Calculated properties

At the HSE06 level, HfZr2Ni4Ge4 (Immm) shows a mean density of states in a window of roughly ±0.4 eV centred on EF of 0.298 states/eV per atom.
At the r2SCAN+D3(BJ)-ATM level, Y₄Ag₄Se₃STe₄ (#6) shows a mh* (harmonic average over directions) of 0.807 m₀.
According to MACE-MPA-0 (machine-learned potential), neptunium diselenide (NpSe₂) (#129) (remark: without LO-TO splitting) has an ω_max(Γ) of 189 cm⁻¹.
At the PET-OMat-S (machine-learned potential) level, PdNiSn₆ (#2) shows a softest optical mode frequency at q = 0 (negative if unstable) of 28.83 cm⁻¹.
At the r²SCAN level, nickeline (NiAs) (P63/mmc) shows a lattice constant a of 3.602 Å, a c-axis length of 5.009 Å, a calculated density of 7.886 g/cm^3, a mean nearest-neighbour (NN) spacing of 2.427 Å, a shortest As nearest-neighbour distance of 2.427 Å and a maximum distance from As to its first-shell neighbors of 2.427 Å. As measured, NiAs (P63/mmc) has a = 3.602, c = 5.009 Å (nickeline) and a density of 7.8 g/cm³ (niccolite).
According to r²SCAN, In₄GaSb₅ (#166) (under 2 GPa pressure) has a mean density of states in a window of roughly ±0.2 eV centred on EF of 0.547 states/eV per atom.
According to r²SCAN, FeTlO3 (R-3) (+2.25% shear strain between [1-100] and [11-20]) has a reflectance at 589 nm of 40.30 %, a refractive index at 589 nm of 3.038, an extinction coefficient κ (λ = 589 nm) of 2.013 and a refractive index at 193 nm of 1.367.
According to LAK, Sr₂FeTaO₆ (#123) ((001) plane strained biaxially by +3%) has a magnetization M of 0.50 μ_B/atom.
According to r²SCAN, PtNi₂In₄ (#166) has a lattice constant a of 4.158 Å, a c-axis length of 27.05 Å, a calculated density of 9.492 g/cm^3, a mean nearest-neighbour (NN) spacing of 2.628 Å, a shortest Pt nearest-neighbour distance of 2.595 Å and a maximum distance from Pt to its first-shell neighbors of 2.771 Å.
According to B1WC, ThTeF2 (Pmmn) has a computed Eg of 2.21 eV.
At the rev-vdW-DF2 level, VS₃ (#63) (under 1 GPa pressure) shows a computed Eg of 0.00 eV.
According to vdW-DF-cx, BaPt2B2 (I4/mmm) has a mean density of states in a window of roughly ±0.2 eV centred on EF of 0.271 states/eV per atom.
According to r2SCAN+D3(BJ), InGaS₃ (#36) (+1% [001] uniaxial strain) has an electron effective mass of 0.24 m₀.
According to GW (G₀W₀@HSE06), Ag₂InF₅ (#63) ((010) plane strained biaxially by -0.5%) has a computed minimum direct band gap of 4.672 eV.
At the rev-vdW-DF2 level, ScHOSe (#36) shows a heat of formation of -1.88 eV atom⁻¹.
At the BEEF-vdW level, Ni₆FeIr (#164) shows a computed Eg of 0.00 eV.
According to LDA, L12 Fe₃Ge (+1% [001] uniaxial strain) has a mean density of states in a window of roughly ±0.2 eV centred on EF of 1.152 states/eV per atom, a mean Fermi velocity ⟨vF⟩ of 1.856 10⁵ m/s, a spin polarisation of the electronic states near the Fermi level of -42.46 %, a highest spin magnetic moment among all atomic sites of 1.881 μB, a magnetocrystalline anisotropy energy (positive for an easy axis) of 0.019 meV/atom and a magnetocrystalline anisotropy energy density (positive for an easy axis) of 0.268 MJ/m³. In the lab, unstrained Fe3Ge (Pm-3m) shows an ordered moment of 2.2 μB (for Fe, magnetization and Mossbauer spectroscopy).
According to LDA, Mn2FeNi3 (P4/mmm) (remark: doubtful) has an average volume per atom of 10.1 Å³ per atom.
According to LAK, In₂AlN₃ (#156) (+1.5% [0001] uniaxial strain) has a mh* (harmonic average over directions) of 0.401 m₀.
At the r2SCAN+D3(BJ) level, C₇H₁₀O₅ (#4) (under 3 GPa pressure) shows an average volume per atom of 7.5 Å³ per atom. Measurements on C7H10O5 (P21) at ambient pressure find a volume of 9.03 Å³/atom (100 K, diffraction).
At the LDA level, C₆H₆In₂F₂O₄ (#2) (under 1 GPa pressure) (remark: doubtful) shows a mh* (harmonic average over directions) of 3.172 m₀.
At the GGA-PBEsol level, PtFe₁₅ (#221) ([001] axis strained by +1%, remaining dimensions unchanged) shows a mean nearest-neighbour (NN) spacing of 2.430 Å, a shortest Pt nearest-neighbour distance of 2.515 Å and a maximum distance from Pt to its first-shell neighbors of 2.857 Å.
At the WC level, Cs₅KSb₂ (#187) (remark: doubtful: the gap is so narrow that the bands may be crossed or inverted) shows a computed minimum direct band gap of 0.355 eV.
According to TASK, V₄S₅Se₂Te (#156) has a computed Eg of 0.00 eV.
According to PBEsol+D3, CdZnO₂ (#156) (+0.5% [11̄00] uniaxial strain) has an average volume per atom of 13.8 Å³ per atom.
At the PBEsol+DMFT level, Ru₃IrCo₃ (#160) shows a largest lasting magnetic moment of any d shell in the paramagnetic regime of 0.672 μB, a largest equal-time local magnetic moment of any d shell of 1.617 μB and an effective mass enhancement of 1.705.
According to MACE-MPA-0 (machine-learned potential), Cr2Fe3Co2 (Cm) (remark: doubtful: it relaxed to a cell whose proportions differ from the given one's by over 8%) has a heat of formation of 0.09 eV atom⁻¹.
According to SOGGA11, V₂Os (#164) has a mean density of states in a window of roughly ±0.2 eV centred on EF of 0.695 states/eV per atom and a mean Fermi velocity ⟨vF⟩ of 4.407 10⁵ m/s.
At the HSE06 level, Nb₃Mo₁₃ (#38) ((001) plane strained biaxially by -0.8%) shows a mean density of states in a window of roughly ±0.4 eV centred on EF of 0.428 states/eV per atom, an energy difference ΔE with respect to the unstrained lattice of 2.550 meV/atom and a mean in-plane normal stress in the tension-positive convention of -3.559 GPa.
According to MACE-MPA-0 (machine-learned potential), YTiZr₆ (#187) has a softest optical mode frequency at q = 0 (negative if unstable) of 56.05 cm⁻¹.
According to r2SCAN+D3(BJ), Sn₂S₃Se (#8) has a lattice constant a of 13.65 Å, a lattice constant b of 3.702 Å, a c-axis length of 6.404 Å, a calculated density of 4.789 g/cm^3 and a mean nearest-neighbour (NN) spacing of 2.592 Å.
At the LDA level, Ir₂NiSn (#123) shows a bulk modulus B of 269 GPa.